First-principles data

Task: estimate the PBEsol result for SrCaTi2O6 [Pmn2_1, #31].
Answer: cell volume per atom 11.5 A^3/atom

Q: What does r²SCAN give for ZrSnPt2S8 [C2/m]?
A: The cell volume per atom is 21.9 A^3/atom.

Task: estimate the LDA result for W2MoSe4Te2 [P3m1, #156] (+1.5% equibiaxial strain in (0001)).
Answer: cell volume per atom 22.2 A^3/atom

Q: What does r²SCAN+D3(BJ) give for C7H4Br2S [P2_1/m, #11]?
A: The cell volume per atom is 13.9 A^3/atom.

Task: estimate the MACE-MPA-0 (machine-learned potential) result for Rb2Al2Se3S [Pm, #6].
Answer: cell volume per atom 34.5 A^3/atom

Task: estimate the r²SCAN result for cubic antiperovskite Ba3SnO (+3% equibiaxial strain in (001)).
Answer: cell volume per atom 34.1 A^3/atom
Experimentally, unstrained Ba3SnO (Pm-3m) has a volume of 32.34 Å³/atom (diffraction).

Q: What does HSE12 give for WTaCo3Ir [R3m, #160]?
A: The cell volume per atom is 13.0 A^3/atom.

Task: estimate the PBEsol result for Tl3TeO3F3 [R3].
Answer: cell volume per atom 19.0 A^3/atom

Task: estimate the PET-OMat-S (machine-learned potential) result for BaMg2Ge2 [I4/mmm].
Answer: cell volume per atom 25.2 A^3/atom
In experiments on BaMg2Ge2 (I4/mmm), the volume is 24.71 Å³/atom (diffraction).

Q: What does r²SCAN give for VTiSi4 [F222, #22] (-1.5% equibiaxial strain in (001))?
A: The cell volume per atom is 12.9 A^3/atom.

Task: estimate the r²SCAN result for Co4Ag3In3Sn2 [R3m, #160] (remark: not the ground state; doubtful: the cell isn't fully relaxed).
Answer: cell volume per atom 19.1 A^3/atom

Task: estimate the r²SCAN result for KCdCrBr6 [P312, #149] (-0.5% equibiaxial strain in (0001)).
Answer: cell volume per atom 32.7 A^3/atom

Q: What does r²SCAN give for PtCu3 [Pm-3m] (-1.5% uniaxial strain along [110])?
A: The cell volume per atom is 12.4 A^3/atom.

Task: estimate the PBEsol result for Cs2UO2Cl4 [C2/m, #12].
Answer: cell volume per atom 28.6 A^3/atom
Experiment gives it a volume of 28.58 Å³/atom (100 K, diffraction).

Q: What does r²SCAN give for Sr2Y4Au4ZnAgIn6 [Imm2, #44]?
A: The cell volume per atom is 23.7 A^3/atom.

Q: What does r²SCAN give for KRuS3 [R-3m, #166]?
A: The cell volume per atom is 22.9 A^3/atom.

Task: estimate the HSE06 result for Y4Au3Zn [P4/mmm, #123].
Answer: cell volume per atom 23.2 A^3/atom

Q: What does r²SCAN give for Hg2Zn5S7 [I-4m2, #119] (-3% equibiaxial strain in (001))?
A: The cell volume per atom is 20.7 A^3/atom.

Q: What does r²SCAN give for W2B [I4/mcm] (at 9 GPa)?
A: The cell volume per atom is 12.0 A^3/atom.
Experiment gives W2B (I4/mcm) at ambient pressure a volume of 12.26 Å³/atom (diffraction).

Task: estimate the HSE06 result for Ba2TiSnO6 [P4/mmm, #123].
Answer: cell volume per atom 13.3 A^3/atom

Q: What does r²SCAN give for La2AuAgSi2 [P-6m2, #187]?
A: The cell volume per atom is 23.5 A^3/atom.

Q: What does HSE06 give for Sc2Ir3Pb2 [R3m, #160]?
A: The cell volume per atom is 19.0 A^3/atom.

Q: What does HSE06 give for TaW2 [Fd-3m, #227]?
A: The cell volume per atom is 17.2 A^3/atom.

Q: What does r²SCAN give for Mn3Co5Pd2 [P3m1, #156]?
A: The cell volume per atom is 12.9 A^3/atom.

Q: What does r²SCAN give for Pb3Sn2ZnTe6 [C2/m, #12]?
A: The cell volume per atom is 32.3 A^3/atom.

Task: estimate the HSE06 result for Mg7S2Se2Te3 [R3m] (-0.75% biaxial strain in the (11-20) plane).
Answer: cell volume per atom 27.9 A^3/atom

Q: What does MACE-MPA-0 (machine-learned potential) give for BaAl4S7 [C2/c, #15]?
A: The cell volume per atom is 25.5 A^3/atom.
In the lab, BaAl4S7 (Pmn21) shows a volume of 22.61 Å³/atom (293 K, diffraction).

Q: What does PBEsol give for Au6Sn5 [C2/m]?
A: The cell volume per atom is 21.5 A^3/atom.

Task: estimate the rVV10 result for C4H6N2Te2Ge [Pmmn, #59] (at 1 GPa).
Answer: cell volume per atom 14.7 A^3/atom

Q: What does PBEsol give for Sr2Au2AsSb [P-6m2, #187]?
A: The cell volume per atom is 25.7 A^3/atom.

Task: estimate the MACE-MPA-0 (machine-learned potential) result for HfMo6P4 [P-6m2, #187].
Answer: cell volume per atom 14.5 A^3/atom

Task: estimate the PET-MAD-S 1.6+D3(BJ) (machine-learned potential) result for Na2CaHfTe4 [P2/m, #10] (-1% equibiaxial strain in (010)).
Answer: cell volume per atom 29.1 A^3/atom